Simulation summary

Compound	Symmetry	Case	Functional	Remark	Result	observed
CuRe2O8 (copper(II) perrhenate)	P-1	-	r2SCAN+rVV10	-	net spin moment 0.1 μB/atom	CuRe2O8 (C2/m): saturation moment per atom 0.09091 μB (powder, 2 K, VSM M-H curve to 9 T)
diamond-cubic germanium	-	substitutional sulfur impurity next to a substitutional antimony impurity	HSE06	-	binding energy (Fermi energy at the valence band edge, energy released on pairing) 0.18 eV; binding energy (Fermi energy at mid-gap, energy released on pairing) 0.84 eV; binding energy (Fermi energy at the conduction band edge, energy released on pairing) 0.92 eV; binding energy (neutral defects, energy released on pairing) 0.92 eV	-
tetragonal zinc orthotitanate	-	native oxygen interstitial	HSE06	further charges may be stable	(+2/0) CTL above the VBM 0.59 eV; (+2/0) CTL below the CBM 3.57 eV; (0/-2) CTL above the VBM 2.92 eV; (0/-2) CTL below the CBM 1.24 eV	-
Ba2BS6	P2_1/c	-	r2SCAN+rVV10	-	cell volume per atom 25 Å³ per atom	volume 25.32 Å³/atom (296 K, diffraction)
CuGaTeS	Cc	(010)-oriented surface, Cu termination above TeS	r²SCAN	-	scalar surface stress ½ Tr f (positive if tensile) 0.3 N/m	-
4H-silicon carbide	-	carbon-on-silicon antisite defect next to sulfur at the carbon position	HSE06	C_Si–S_C can rearrange into a lower defect	binding energy (Fermi energy at mid-gap, energy released on pairing) 0.89 eV; binding energy (Fermi energy at the conduction band edge, energy released on pairing) 2.32 eV; binding energy (neutral defects, energy released on pairing) 2.32 eV	-
Fe3S	I-4	(101)-oriented surface, Fe termination above Fe, Fe and S	r²SCAN	-	mean E_surf 0.59 J m⁻²; mean direction-averaged surface stress (tensile positive) 1.3 N/m	-
Zr2Zn	I4/mmm	(001)-oriented surface, Zr termination above Zn	r²SCAN	-	γ_surf 2.0 J m⁻²	-
Bi0.75Sc0.25VO4	I4_1/amd	randomly mixed alloy	HSE06	-	calculated energy band gap 3.9 eV	-
BeSnP2	I-42d	aluminum at the tin position, at the defect's most favorable μ limit	r2SCAN with HSE06 band edges	-	defect formation energy ΔHD,q (q = 0, EF = EV) 0.88 eV; defect formation energy ΔHD,q (q = -1, EF = EV) 0.92 eV	-
Gd2SnI2	P-3m1	-	r2SCAN+rVV10	-	unsigned on-site spin magnetic moment (Gd, w/ SOC) 7.07 Bohr magnetons	-
ordered Sb2Se0.75S2.25	P-1	(01-1)-oriented surface, 2 S termination above Se, from the bulk band edges	HSE06	-	EA 4.5 eV	-
Ge0.756Mg0.244Te	R3m	random alloy	r2SCAN+rVV10	-	ΔE_mix 23.5 meV atom⁻¹; interaction parameter Ω 0.255 eV per shared site; mass density 5.83 g/cm3; departure of the cell volume from Vegard's law (positive if larger) -0.2 %	-
C16H20CoN14S2	P-1	(101) surface, ending in S over H, half a plane of H4N2, 2 C, C2HN and H	r2SCAN+rVV10	-	γ_surf 0.2 J m⁻²	-
C12H16CaK2N12O16	C2/m	calcium-on-potassium antisite defect	r2SCAN+rVV10 with HSE06 band edges	further charges may be stable	(+1/0) CTL above the VBM 4.61 eV; donor ionization energy (+1/0) 1.59 eV	-
Cu2InAlSe4	I-4	magnesium at the copper position, Wyckoff 2c, x = 0, y = 0.5, z = 0.25, in the chemical potential limit that most favors the defect	r2SCAN with HSE06 band edges	-	defect formation energy at mid-gap 0.28 eV	-